Simulation summary

formula; space group; method; remark; formation energy per atom [eV/atom]; experiment
Zn2TaN3; Cmc21, #36; DFT-PBEsol; -; -0.57; -
caesium tribromide; P-1, #2; PET-OMAD-S (machine-learned potential); -; -1.11; CsBr3 (Pnma): formation enthalpy = -432.6 kJ/mol (298.15 K, National Bureau of Standards evaluation of measurements)
Zr3NbC2N2; P-6m2; rev-vdW-DF2; -; -1.35; -
Hf2TiTe6; C2/m, #12; optB88-vdW; doubtful: it includes the strain energy of another functional's geometry; -0.79; -